Calculated properties

Ti<sub>6</sub>O (#162), ε<sub>biax</sub> = -1% in the (11-20) plane by r²SCAN (remark: without LO-TO splitting) → top zone-centre optical mode 516 cm-1
BeO (P42/mnm), -2% uniaxial strain along [110] by PBEsol (remark: without LO-TO splitting) → top zone-centre optical mode 972 cm-1 [experiment: unstrained BeO (bromellite, P63mc): highest zone-centre phonon = 1097 cm⁻¹ (Raman)]
In<sub>2</sub>Al<sub>2</sub>PSb<sub>3</sub> (#156) by SOGGA (remark: without LO-TO splitting) → top zone-centre optical mode 409 cm-1
La<sub>2</sub>NiAs<sub>2</sub> (#139) by HSE06 (remark: without LO-TO splitting) → top zone-centre optical mode 318 cm-1
alpha-titanium by LDA (remark: without LO-TO splitting) → top zone-centre optical mode 210 cm-1
Hf<sub>2</sub>N<sub>2</sub>S (#194) by PET-MAD-S 1.6 (machine-learned potential) (remark: without LO-TO splitting) → top zone-centre optical mode 616 cm-1
strontium acetylide-II by PBEsol (remark: without LO-TO splitting) → top zone-centre optical mode 1872 cm-1 [experiment: SrC2 (I4/mmm): highest zone-centre phonon = 1847 cm⁻¹ (powder, Raman)]
In4NAs2Bi (P3m1) by PBEsol (remark: without LO-TO splitting) → top zone-centre optical mode 480 cm-1
HfFeGa<sub>5</sub> (#123), uniaxial strain ε = -3.6% along [100] by HSE06 (remark: without LO-TO splitting) → top zone-centre optical mode 335 cm-1
Fr2AgAsCl6 (Fm-3m), -1.2% biaxial strain in the (001) plane by r²SCAN (remark: without LO-TO splitting) → top zone-centre optical mode 264 cm-1
Sr2CuS3 (Immm) by HSE12 (remark: without LO-TO splitting) → top zone-centre optical mode 325 cm-1
Ca<sub>2</sub>PtPd (#225) by LDA (remark: without LO-TO splitting) → top zone-centre optical mode 233 cm-1